compound; system; method; calculated band gap E_g [eV]; measured
monoclinic zirconium(IV) oxide(001) surface; 10.4 Å thin film; GGA-PBE; 3.62; bulk ZrO2 (P21/c): band gap 5.5 eV
corundum-type gallium sesquioxide; -; LDA; 2.57; band gap 5.1 eV (α, corundum)
indium tribromide (InBr3); sheet; HSEsol; 4.22; -
Mg3BrCl5; sheet; HSE; 7.04; -